Simulation summary

| Crystal | Symmetry | Functional | Formation energy [eV atom⁻¹] | experiment |
|---|---|---|---|---|
| K2SnSe3 | P-1 | r2SCAN+rVV10 | -1.0 | - |
| lithium hexahydroxyplatinate | P$\bar{3}$ | r2SCAN+D4 | -1.3 | - |
| Li4PtO4 | C2/m | r2SCAN meta-GGA | -1.6 | - |
| gamma-germanium(II) selenide | - | r2SCAN+rVV10 | -0.2 | GeSe (Pnma): formation enthalpy = -50.3 kJ/mol (298.15 K, fluorine combustion calorimetry) |
| Cu3 O4 Tl2 | Cmmm | r2SCAN+rVV10 | -0.7 | - |
| yttrium monoantimonide | P6$_{3}$/mmc | r2SCAN+rVV10 | -1.4 | YSb (Fm-3m): formation enthalpy = -249.3 kJ/mol (powder, high-temperature direct synthesis calorimetry) |
| Cr2CoC | Pnma | DFT (PBE) | 0.0 | - |
| Li3CuMn2Te4 | P-42m | r2SCAN meta-GGA | -0.7 | - |
| Pd2O3 | R-3c | r2SCAN meta-GGA | -0.4 | - |
| Swarts reagent | R3m | r2SCAN+D4 | -2.5 | SbF3 (orthorhombic, Ama2): formation enthalpy = -2.372 eV/atom (298 K) |
| Li3Si | C2/m | DFT (PBE) | -0.2 | - |
| Mn4O5(OH)3 | Pm | r2SCAN+U | -1.7 | - |